Computed values

Crystal & Symmetry & System & expt. & Functional & Remark & Result \\
\hline
Sr3N2 & #12 & -1.5% [100] uniaxial strain & - & r2SCAN & - & V/N 21.3 Å³ per atom \\
Hf2TiS2Se4 & #156 & - & - & r2SCAN+D3(BJ) & - & ΔEf -1.57 eV per atom \\
Hf4FeIr3 & I4/mmm & - & - & PBEsol & doubtful: the result may have an error that comes from the set-up or the analysis & modulus of rigidity (Hill average) 25.08 GPa; aggregate Young's modulus Y (VRH) 71.98 GPa \\
La2Cu2Mg & #71 & - & La2Cu2Mg (P4/mbm): volume = 24.86 Å³/atom (diffraction) & PBEsol & - & V/N 23.0 Å³ per atom \\
Pd7PbP2 & #139 & -2.4% (001) biaxial strain & - & r2SCAN & - & E_strain 15.90 meV per atom; average of the two in-plane principal stresses (tension taken as positive) -6.253 GPa \\
Te2O3F2 & #2 & - & - & HSE06+BSE & - & median photon energy hν for optical transitions 6.746 eV \\
In6S7 & #11 & -1.5% (001) biaxial strain & - & r2SCAN & - & E_strain 2.994 meV per atom; average of the two in-plane principal stresses (tension taken as positive) -1.325 GPa \\
Fe5RhNi2 & I4/mmm & on the lattice of Fe5RhPt2 & - & r2SCAN & - & magnetic moment per atom 2.14 μB/atom \\
Zn2SbMn3O8 & #166 & - & - & PBEsol & not the ground state & elastic stiffness c13 106.0 GPa; elastic stiffness c33 274.5 GPa; elastic stiffness c44 48.60 GPa; maximum local spin moment 3.871 μ_B; Poisson's ratio (Voigt–Reuss–Hill average) 0.346; speed of sound (longitudinal, polycrystalline) 6.283 km s⁻¹ \\
In3AlNAs3 & R3m & - & - & PBEsol & - & V/N 23.5 Å³ per atom \\
Pt2SSe & P-4m2 & - & - & PBEsol & - & theoretical smallest valence-to-conduction band gap at the same k-point 0.187 eV \\
CdIn2SiO6 & #146 & R3 atomic arrangement with 62% mixed pairs & - & HSE06 & - & total-energy difference E − E(ordered R-3) -3.264 meV per atom \\